DFT results

When tetragonal potassium sodium chromium fluoride (K$_3$NaCr$_2$F$_{12}$) (space group P$\bar{4}$m2) is calculated with PBE+U, the length of lattice vector a is 5.931 angstrom and the c is 8.063 angstrom. When Zr3Ti3C2N4 (space group Pmm2) (-2.4% uniaxial strain along [010]) is calculated with r²SCAN, the length of lattice vector a is 3.168 angstrom, the b is 4.370 angstrom, the c is 9.528 angstrom, the calculated density is 6.262 g/cc, the mean nearest-neighbor separation is 2.163 angstrom and the shortest bond length from N to its first coordination sphere is 2.149 angstrom. We ran PBEsol on tetragonal intermetallic TaMnCo$_2$ (space group P4/mmm) (120° magnetic spiral) and found that its length of lattice vector a is 3.650 angstrom, its c is 3.576 angstrom, its calculated density is 12.33 g/cc and its mean nearest-neighbor separation is 2.555 angstrom. When tetragonal zirconium niobium nitride (ZrNbN) (space group P4/nmm) is calculated with r²SCAN, the length of lattice vector a is 3.326 angstrom, the c is 7.842 angstrom, the calculated density is 7.586 g/cc and the mean nearest-neighbor separation is 2.179 angstrom. We ran PBEsol on tetragonal intermetallic CoNi$_2$Pd (space group P4/mmm) (-2% biaxial strain parallel to (001)) and found that its length of lattice vector a is 2.512 angstrom, its c is 7.193 angstrom, its calculated density is 10.35 g/cc, its mean nearest-neighbor separation is 2.452 angstrom, its shortest bond length from Co to its first coordination sphere is 2.432 angstrom and its maximum first-shell bond length around cobalt is 2.512 angstrom. We ran r²SCAN on monoclinic yttrium scandium aluminum nitride (YSc$_2$AlN$_4$) (space group C2/m) (-1% biaxial strain parallel to (010)) and found that its length of lattice vector a is 10.47 angstrom, its b is 3.204 angstrom, its c is 5.520 angstrom, its calculated density is 4.760 g/cc, its mean nearest-neighbor separation is 2.189 angstrom and its shortest bond length from Sc to its first coordination sphere is 2.160 angstrom. When monoclinic AsGeSc$_4$Te$_2$ (space group P2/m) is calculated with r²SCAN, the length of lattice vector a is 6.929 angstrom, the b is 4.000 angstrom, the c is 7.061 angstrom, the calculated density is 5.228 g/cc, the mean nearest-neighbor separation is 2.779 angstrom and the conventional unit cell angle β is 109.0 degrees. We ran PBEsol on monoclinic intermetallic Fe$_3$In$_4$ (space group C2/m) (under 8 GPa pressure) and found that its length of lattice vector a is 11.31 angstrom, its b is 4.168 angstrom, its c is 5.365 angstrom, its calculated density is 8.945 g/cc, its mean nearest-neighbor separation is 2.487 angstrom and its shortest bond length from In to its first coordination sphere is 2.541 angstrom. When orthorhombic CF$_3$I (space group Cmce) (under 1 GPa pressure) is calculated with r2SCAN+D3(BJ), the length of lattice vector a is 6.799 angstrom, the b is 5.634 angstrom, the c is 19.29 angstrom, the calculated density is 3.522 g/cc, the mean nearest-neighbor separation is 1.496 angstrom and the shortest bond length from C to its first coordination sphere is 1.328 angstrom. Experimentally, CF3I (Cmce) has a = 7.535, b = 5.849, c = 19.323 Å (130 K, high-resolution neutron powder diffraction, on the paper's own axes). When orthorhombic aluminum titanate (Al$_2$TiO$_5$) (space group Pnnm) (+3% biaxial strain parallel to (010)) is calculated with HSE06, the length of lattice vector a is 8.069 angstrom, the b is 8.007 angstrom, the c is 5.986 angstrom, the calculated density is 3.123 g/cc, the mean nearest-neighbor separation is 1.835 angstrom and the shortest bond length from Ti to its first coordination sphere is 1.774 angstrom. When unstrained Al2TiO5 (Cmcm) is measured, the density is 3.68 g/cm³. When orthorhombic ruthenium aluminum germanide (Ru$_6$Al$_5$Ge) (space group Cmmm) is calculated with r²SCAN, the length of lattice vector a is 4.221 angstrom, the b is 12.66 angstrom, the c is 5.962 angstrom, the calculated density is 8.485 g/cc and the mean nearest-neighbor separation is 2.563 angstrom. We ran r²SCAN on PdSnTeSe3 (space group P21) (+2% uniaxial strain along [010]) and found that its length of lattice vector a is 6.543 angstrom, its b is 6.279 angstrom, its c is 7.855 angstrom, its calculated density is 6.072 g/cc, its mean nearest-neighbor separation is 2.554 angstrom and its shortest bond length from Pd to its first coordination sphere is 2.467 angstrom. We ran r²SCAN on tetragonal intermetallic HfMn$_2$Al$_5$ (space group I4/mmm) and found that its length of lattice vector a is 3.950 angstrom, its c is 15.56 angstrom, its calculated density is 5.790 g/cc and its mean nearest-neighbor separation is 2.628 angstrom. When triclinic C$_{14}$H$_{14}$N$_4$O$_4$ (space group P$\bar{1}$) is calculated with HSE06+D3, the length of lattice vector a is 4.672 angstrom, the b is 8.751 angstrom, the c is 8.974 angstrom, the calculated density is 1.476 g/cc, the mean nearest-neighbor separation is 1.133 angstrom and the shortest bond length from N to its first coordination sphere is 1.245 angstrom. We ran r²SCAN on NbTe4 (space group P4/mcc) (+2.25% uniaxial strain along [001]) and found that its length of lattice vector a is 6.573 angstrom, its c is 7.095 angstrom, its calculated density is 6.537 g/cc, its mean nearest-neighbor separation is 2.910 angstrom, its shortest bond length from Te to its first coordination sphere is 2.910 angstrom and its maximum first-shell bond length around tellurium is 2.970 angstrom. In experiments on unstrained NbTe4 (P4/mcc), a = 6.499, c = 6.837 Å (diffraction). When NbWIr6 (space group P-3m1) is calculated with PBEsol, the length of lattice vector a is 5.511 angstrom, the c is 8.806 angstrom, the calculated density is 20.51 g/cc and the mean nearest-neighbor separation is 2.698 angstrom. When monoclinic sodium chromium hydride (Na$_3$CrH$_6$) (space group C2/m) (-0.5% biaxial strain parallel to (001)) is calculated with HSE06, the length of lattice vector a is 9.295 angstrom, the b is 5.383 angstrom, the c is 5.427 angstrom, the calculated density is 1.878 g/cc, the mean nearest-neighbor separation is 1.886 angstrom and the shortest bond length from Na to its first coordination sphere is 2.186 angstrom. When orthorhombic intermetallic Ta$_3$WAl$_{12}$ (space group Immm) is calculated with r²SCAN, the length of lattice vector a is 5.406 angstrom, the b is 8.435 angstrom, the c is 10.82 angstrom, the calculated density is 7.073 g/cc, the mean nearest-neighbor separation is 2.698 angstrom and the shortest bond length from Al to its first coordination sphere is 2.683 angstrom. When VRh8 (space group I4/mmm) (at 9 GPa) is calculated with r²SCAN, the length of lattice vector a is 7.968 angstrom, the c is 3.742 angstrom, the calculated density is 12.22 g/cc, the mean nearest-neighbor separation is 2.609 angstrom, the shortest bond length from V to its first coordination sphere is 2.615 angstrom and the maximum first-shell bond length around vanadium is 2.632 angstrom. When monoclinic intermetallic MnFe$_3$ (space group P2/m) is calculated with PBEsol, the length of lattice vector a is 2.389 angstrom, the b is 3.945 angstrom, the c is 4.624 angstrom, the calculated density is 8.605 g/cc, the mean nearest-neighbor separation is 2.389 angstrom and the conventional unit cell angle β is 99.87 degrees. We ran PBEsol on tetragonal cobalt nickel nitride (Co$_4$Ni$_4$N) (space group I4/mmm) (uniaxially strained by +3.6% along [001]) and found that its length of lattice vector a is 4.938 angstrom, its c is 7.455 angstrom, its calculated density is 8.853 g/cc, its mean nearest-neighbor separation is 1.989 angstrom, its shortest bond length from Ni to its first coordination sphere is 1.906 angstrom and its maximum first-shell bond length around nickel is 2.555 angstrom. We ran r²SCAN on BaCu2SiTe4 (space group I222) and found that its length of lattice vector a is 6.997 angstrom, its b is 8.205 angstrom, its c is 8.819 angstrom, its calculated density is 5.267 g/cc and its mean nearest-neighbor separation is 2.630 angstrom. We ran r²SCAN on rhombohedral hafnium titanium chromium nitride (HfTi$_2$Cr$_2$N$_5$) (space group R3m) (+2.4% biaxial strain parallel to (0001)) and found that its length of lattice vector a is 3.116 angstrom, its c is 35.94 angstrom, its calculated density is 7.391 g/cc, its mean nearest-neighbor separation is 2.143 angstrom, its shortest bond length from Hf to its first coordination sphere is 2.210 angstrom and its maximum first-shell bond length around hafnium is 2.213 angstrom. When triclinic C$_5$H$_5$BrNO$_4$Re (space group P$\bar{1}$) (under 1 GPa pressure) is calculated with rVV10, the length of lattice vector a is 8.048 angstrom, the b is 10.34 angstrom, the c is 10.75 angstrom, the calculated density is 3.440 g/cc, the mean nearest-neighbor separation is 1.343 angstrom and the shortest bond length from Br to its first coordination sphere is 1.901 angstrom.